AcSrS₂F (P4/nmm)
functional: r²SCAN+rVV10
magnetic moment: 0.00 μB/atom

Li2ThTeO6 (P42/m)
functional: HSE
theoretical band-gap energy: 5.13 eV

Ba2(OH)4·3H2O (Pm)
functional: r²SCAN+rVV10
mean atomic volume: 9.7 Å³/atom

CrLiF₄ (I4₁md)
functional: GGA-PBE
maximum atomic magnetic moment μ_max: 2.33 Bohr magnetons
magnetization: 0.53 T
E(lowest non-FM order) − E(FM): 1 meV per magnetic atom

CdAs (P21/c)
functional: r²SCAN+rVV10
magnetic moment: 0.00 μB/atom

CrSc₂O₅ (Imm2)
functional: r²SCAN+U
ΔEf: -3.14 eV per atom

Mn3FeBeB3 (Pm)
functional: r²SCAN
maximum atomic magnetic moment μ_max: 2.32 Bohr magnetons
Fermi-level spin polarization magnitude: 20 %
E(lowest non-FM order) − E(FM): 104.5 meV per magnetic atom

LiCo2AsO6 (C2/m)
functional: r²SCAN
ΔEf: -1.52 eV per atom

NiAs₂O₆ (P-31m)
functional: derived from a Pourbaix diagram (r²SCAN+U, with tabulated energies of ions and oxides)
worst-case Pourbaix instability ΔG_pbx normalised per nickel atom (pH = 0, E = 1.23 to 1.8 V): 1.14 eV

Zn2TcO4 (Imma)
functional: r²SCANh
ΔEf: -1.68 eV per atom

AuSm₃O₆ (P-1)
functional: GGA-PBE
density ρ: 8.34 g/cm^3
formation energy with respect to competing phases: -6 meV/atom

Ru₂ErGe₂ (I4/mmm)
functional: GGA-PBE
mean atomic volume: 17.8 Å³/atom

LiB₆C (Amm2)
functional: GGA-PBE
formation energy with respect to competing phases: -40 meV/atom

SnPbEu₆O₂ (P4/mmm)
functional: r²SCAN
maximum atomic magnetic moment μ_max: 6.69 Bohr magnetons
magnetization: 1.94 T
Fermi-level spin polarization magnitude: 97 %
E(lowest non-FM order) − E(FM): 29 meV per magnetic atom

Si₂O₃ClF (Pmn2₁)
functional: r²SCAN+rVV10
density ρ: 2.49 g/cm^3
formation energy with respect to competing phases: 4 meV/atom
cohesive energy: 5.75 eV per atom

LiMgMnTe3 (Cm)
functional: r²SCAN
density ρ: 4.10 g/cm^3
formation energy with respect to competing phases: 120 meV/atom
cohesive energy: 2.95 eV per atom
total density of states (TDOS) at EF: 0.40 per eV per atom